{"formula": "ordered In0.75Ga0.25P", "sg": "P-43m, no. 215", "case": "neutral oxygen interstitial (O_i), simulation box of 32 atoms", "experiment": "In0.75Ga0.25P (P63mc): band gap 1.6 eV (nanostructure, 10 K, photoluminescence assigned to band-to-band emission)", "xc": "HSE06@PBE", "calculated largest gap near EF [eV]": 1.520, "calculated HOMO-LUMO gap [eV]": 1.520}
{"formula": "W2MoSi6", "sg": "C2/m", "case": "(100) surface, 11.8 Å film", "xc": "PBEsol", "electronic DOS in a window of about ±0.2 eV centered on the Fermi energy [states/eV per atom]": 0.464}
{"formula": "β-quartz-type BeF2", "case": "substitutional antimony on the beryllium site (SbBe), 1 in every 9 substituted", "xc": "PBE", "net spin magnetic moment per cell [Bohr magnetons]": 1, "largest single-site spin moment (m_max) [Bohr magnetons]": 0.386}
{"formula": "Pb6S3SeTe2", "sg": "P2/m", "xc": "PET-OMat-S (machine-learned potential)", "lowest ω_opt(Γ) (< 0 if imaginary) [cm-1]": -53.19}